Simulation summary

Task: estimate the r2SCAN result for GaPdMn in P6₃/mmc.
Answer: ρ_calc 8.48 g/cm³, formation energy ΔEcp relative to the most competing phases 17 meV atom⁻¹, cohesive energy (E_coh) 3.88 eV atom⁻¹ and density of states at the Fermi level 0.33 per eV per atom

Q: What does PBE give for Sc2AuSi2 in I4/mmm?
A: The ρ_calc is 5.48 g/cm³, the formation energy ΔEcp relative to the most competing phases is 563 meV atom⁻¹, the cohesive energy (E_coh) is 4.31 eV atom⁻¹ and the density of states at the Fermi level is 0.82 per eV per atom.

Task: estimate the r²SCAN+rVV10 result for CuK₂SbCl₆ in Fm3̄m.
Answer: enthalpy of formation -1.46 eV atom⁻¹

Task: estimate the r2SCAN result for HoRbCl₄ in P2/c.
Answer: enthalpy of formation -2.52 eV atom⁻¹

Q: What does r2SCAN give for BeB₂O₄ in P4̄2m?
A: The magnetization M is 0.00 μ_B/atom.

Q: What does r²SCAN+rVV10 give for Pd₂NaKS₄ in C2/m?
A: The mean atomic volume is 20.7 A^3/atom.

Q: What does G0W0@r²SCAN give for KAsF₆ in R3̄?
A: The smallest vertical quasi-particle gap at the G₀W₀ level with an r²SCAN reference is 11.19 eV and the difference between the direct and fundamental band gaps (G0W0 from r2SCAN) is 0.00 eV.

Q: What does r²SCAN+rVV10 give for MgI₂O₆ in P2₁?
A: The mean atomic volume is 14.3 A^3/atom.

Task: estimate the PBE result for Co₂MnTaAs₂ in P4̄m2.
Answer: enthalpy of formation -0.31 eV atom⁻¹

Q: What does r²SCAN+rVV10 give for In₂AgTe₃I in Cm?
A: The enthalpy of formation is -0.39 eV atom⁻¹.

Task: estimate the HSE06 result for HfO₂ in I4/m.
Answer: calculated Eg (direct) 6.43 eV
When HfO2 (phase not stated) is measured, the smallest direct gap is 5.9 eV.

Q: What does r2SCAN give for RbHF₂·H₂O in Pc?
A: The mean atomic volume is 13.1 A^3/atom.

Task: estimate the r2SCAN result for MnB₃ in P6̄m2.
Answer: enthalpy of formation -0.17 eV atom⁻¹

Task: estimate the HSE06 result for PaOF₃ in Immm.
Answer: calculated band gap Eg 4.55 eV

Task: estimate the HSE06 result for Sr2BiH in P4/nmm.
Answer: calculated Eg (direct) 1.71 eV

Task: estimate the r²SCAN+rVV10 result for orthorhombic CoMnSi.
Answer: magnetization M 1.31 μ_B/atom

Task: estimate the r²SCAN+rVV10 result for Y₃AsTe₂Cl₂ in Cmmm.
Answer: enthalpy of formation -2.01 eV atom⁻¹

Q: What does HSEsol give for SnAgNaSe₂ in P3̄m1?
A: The enthalpy of formation is -0.47 eV atom⁻¹.

Task: estimate the PBE result for SnHgBaS₄ in Ama2.
Answer: enthalpy of formation -0.88 eV atom⁻¹

Q: What does r²SCANh give for TiZrSr₂O₆ in Fm3̄m?
A: The magnetization M is 0.00 μ_B/atom.

Task: estimate the r²SCAN+U result for TaFeMg₂O₆ in R3.
Answer: ρ_calc 5.98 g/cm³

Task: estimate the PBE result for PtNa₂O₂ in Immm.
Answer: mean atomic volume 14.1 A^3/atom
When it is measured, the volume is 13.71 Å³/atom (diffraction).

Task: estimate the r²SCAN+rVV10 result for Rb2PdSe2 in Immm.
Answer: modulus of rigidity 16 GPa and Young's modulus (Y) 40 GPa

Q: What does PBE give for antiperovskite AlLa₃N?
A: The ρ_calc is 5.74 g/cm³, the formation energy ΔEcp relative to the most competing phases is -72 meV atom⁻¹, the cohesive energy (E_coh) is 5.03 eV atom⁻¹ and the density of states at the Fermi level is 0.53 per eV per atom.

Task: estimate the r2SCAN result for TcTiPb₂O₆ in Pma2.
Answer: mean atomic volume 12.6 A^3/atom

Task: estimate the PBE result for LiBaBF₆ in P2₁.
Answer: mean atomic volume 13.6 A^3/atom

Task: estimate the r²SCAN+rVV10 result for Ca₂SbSI₅ in C2/m.
Answer: calculated Eg (direct) 2.02 eV

Q: What does r2SCAN give for LuPtAs in P63/mmc?
A: The ρ_calc is 12.67 g/cm³, the formation energy ΔEcp relative to the most competing phases is 86 meV atom⁻¹, the cohesive energy (E_coh) is 5.52 eV atom⁻¹ and the density of states at the Fermi level is 0.26 per eV per atom.

Q: What does PBE give for PdK₂Cl₆ in P4/mnc?
A: The magnetization M is 0.00 μ_B/atom.

Task: estimate the HSE06 result for NbTaNa₆Se₈ in F4̄3m.
Answer: calculated Eg (direct) 3.39 eV, ρ_calc 2.37 g/cm³ and formation energy ΔEcp relative to the most competing phases 0 meV atom⁻¹

Task: estimate the PBE result for LiH in F-43m.
Answer: magnetization M 0.00 μ_B/atom

Q: What does r²SCAN+U give for SrNiSi2O6 in I4?
A: The enthalpy of formation is -2.74 eV atom⁻¹.